ordered W<sub>0.5</sub>Mo<sub>0.5</sub>Se<sub>2</sub> in No. 51, two-dimensional structure, 2 layers by GLLB-SC -> hole mass (harmonic mean over directions) 1.268 m_e
Ge2 Ni1 Ru1 in No. 4 by PBEsol (remark: doubtful) -> density of states within about 0.2 eV of the Fermi level 0.194 states/eV per atom
Nb1 O4 W1(010) in No. 65, 3.6 Å film by PBE -> mean distance to the nearest neighbour 1.976 Å, distance between the film's outermost nuclei 2.654 Å, shortest distance between two atoms 1.928 Å
NaCl (table salt), film with its surfaces parallel to the (001) planes, about 14 Å thick, with Li for the outermost Na by r²SCAN -> electron affinity 1.69 eV
Mg1 O6 Zn5(10-10) in No. 157, 9.9 Å film by HSE06@PBE -> ionization potential 7.73 eV
In, (110) film, about 10 Å thick, with Li for the outermost In by PBE -> density of states within about 0.2 eV of the Fermi level 0.416 states/eV per atom
MgZnO2 in Pmn21 by MACE-MPA-0 (machine-learned potential) -> volume 12.8 Å³ per atom
ordered GaAl<sub>0.5</sub>In<sub>0.5</sub>O<sub>3</sub> in No. 146 by MACE-MPA-0 (machine-learned potential) -> formation energy -2.19 eV per atom
ordered Cd<sub>0.6</sub>Zn<sub>0.4</sub>Se<sub>0.2</sub>Te<sub>0.8</sub> in No. 22 by SevenNet-0 (machine-learned potential) -> volume 32.2 Å³ per atom
O3 Se1 Sn2 in No. 166, phosphorus on the selenium site, 1 in 4 by LDA -> net spin moment of the cell 1 μB, largest spin moment on one atom 0.246 μB
GaAl2P2As in P3m1, (11-20) surface, 7.8 Å film by r²SCAN -> ionization potential 5.76 eV
Mo in Im-3m, (111) surface, 6.3 Å film by PBE -> density of states within about 0.2 eV of the Fermi level 1.068 states/eV per atom
As3 Ga1 In2(100) in No. 119, 6.2 Å film by PET-MAD-S 1.6 (machine-learned potential) -> surface energy 0.65 J/m²
Bi2GaAlSb4 in I-42m by PBEsol -> volume 35.2 Å³ per atom
ZnGeN<sub>2</sub> (zinc germanium nitride) in No. 14 by PBE -> mean electronic relative permittivity 5.974, long-wavelength refractive index (mean over directions) 2.444 [experiment: ZnGeN2 (alloy, P63mc): refractive index 2.35 (film, at 632.8 nm, rutile prism coupling)]
BC8 carbon(001), 8.9 Å film, hydrogen-capped by PBE0@PBE -> calculated band gap 3.93 eV [experiment: bulk C (diamond, Fd-3m): band gap 5.4 eV (0 K)]
I1 Nd1 O1 in No. 129, two-dimensional structure, 1 layer by PBE+D3(BJ) -> cleavage energy 0.32 J/m²
strontiofluorite (strontium fluoride), (111)-oriented surface, 13.3 Å film by PET-MAD-S 1.6+D3(BJ) (machine-learned potential) -> surface energy 0.55 J/m² [experiment: surface energy 0.43 J/m² (single crystal, (111) face, cleavage)]
Ga1 Mn1 O6 V2 in No. 146 by LDA (remark: doubtful: it includes the strain energy of another functional's geometry) -> energy of mixing from VMnO3 and VGaO3 in the R32 structure -4.961 meV/atom
Hf1 S4 Sn1(110) in No. 88, 6.6 Å film by PBE -> ionization potential 5.52 eV
C2 Ta1 Zr1(110) in No. 123, 9.2 Å film by PBE -> work function 3.44 eV
Hf2 N2 O1(001) in No. 15, 9.6 Å film by PBEsol -> calculated smallest direct gap 0.982 eV
In3 P1 Sb2(11-20) in No. 156, 6.7 Å film by PBEsol -> surface energy 0.47 J/m²
O4 Pd3 Sr1 in No. 223, neutral strontium on the palladium site, 32-atom cell, from the pure elements by vdW-DF-cx (remark: doubtful: it includes the strain energy of another functional's geometry) -> formation energy -3.20 eV
Al1 Ca1 La1 O4(100) in No. 107, 7.4 Å film by HSE06@PBE -> calculated band gap 4.54 eV
Al1 N4 Sc2 Y1(010) in No. 8, 6.3 Å film by PBEsol -> ionization potential 3.73 eV
Co1 Sc2(101) in No. 140, 10.5 Å film by PBE -> work function 3.42 eV
GeSnO4 in P21/c by PBE -> lattice constant a 5.539 Å, lattice constant b 4.692 Å, lattice constant c 5.553 Å
CaF2-type cobalt disilicide(111), 15.4 Å film by PBEsol -> density of states within about 0.2 eV of the Fermi level 0.458 states/eV per atom
C4 Ta3 Zr1 in No. 221 by revTPSS (remark: doubtful: it includes the strain energy of another functional's geometry) -> energy of mixing from TaC and ZrC in the Fm-3m structure -2.729 meV/atom
ordered Hg<sub>0.5</sub>Zn<sub>0.5</sub>Se<sub>0.5</sub>Te<sub>0.5</sub>(11-20) in No. 160, 6.5 Å film by HSEsol -> calculated band gap 1.74 eV
Li16 Nb1 O1 P8 Ta1 in No. 146, neutral vacant lithium site (site 3 of 8), 27-atom cell by HSE06 -> calculated widest gap near the Fermi level 2.005 eV, calculated gap between filled and empty levels 0.000 eV, net spin moment of the cell 1 μB, largest spin moment on one atom 0.122 μB